When KPt(CN)$_{3}$ (C2, No. 5) is calculated with HSE06, the calculated bandgap is 4.65 eV.
We ran HSE06+D3 on CuSbSe$_{2}$ (Pnma, No. 62) and found that its calculated bandgap is 0.61 eV. In the lab, CuSbSe2 (Pnma) shows an optical gap of 1.05 eV.
We ran r2SCAN on ThC$_{3}$ (C2/m, No. 12) and found that its calculated bandgap is 1.34 eV.
We ran r2SCAN+rVV10 on KCa$_{3}$N (P6$_{3}$/mmc, No. 194) and found that its calculated bandgap is 0.00 eV.
When Pb$_{2}$BeTeO$_{6}$ (Fm$\bar{3}$m, No. 225) is calculated with HSE06, the calculated bandgap is 2.59 eV.
When AuSb3 (Im-3m) is calculated with r2SCAN+rVV10, the calculated bandgap is 0.00 eV.
We ran HSE06 on Pb2CdWO6 (No. 148) (without spin polarization) and found that its calculated bandgap is 3.45 eV.
We ran DD-r2SCANH on CaMgTi$_{2}$O$_{6}$ (P4$_{2}$mc, No. 105) and found that its calculated bandgap is 4.69 eV.
When Na2PtS2 (C2/m) is calculated with DD-r2SCANH with spin-orbit coupling, the calculated bandgap is 2.46 eV.
When NaI (P63/mmc) is calculated with r2SCAN, the calculated bandgap is 4.19 eV. Experimentally, NaI (Fm-3m) has a band gap of 5.9 eV (300 K, Tl-activated scintillator).
We ran r2SCAN+rVV10 on Sr$_{2}$HfTe$_{4}$ (Pbam, No. 55) and found that its calculated bandgap is 0.65 eV.
When RbAu$_{3}$Se$_{2}$ (P$\bar{3}$m1, No. 164) is calculated with r2SCAN+rVV10, the calculated bandgap is 1.54 eV.
We ran r2SCAN on LaPd3H4 (Pm-3m) and found that its calculated bandgap is 0.00 eV.
We ran HSE06 on CaSnN2 (I-42d) and found that its calculated bandgap is 2.39 eV. Experimentally, CaSnN2 (R-3m) has a band gap of 2.3 eV (UV-vis diffuse reflectance).
When CsNbS$_{2}$ (P6$_{3}$/mmc, No. 194) is calculated with HSE06, the calculated bandgap is 0.43 eV.
We ran r2SCAN on LaRhSiH (P4/nmm) and found that its calculated bandgap is 0.00 eV.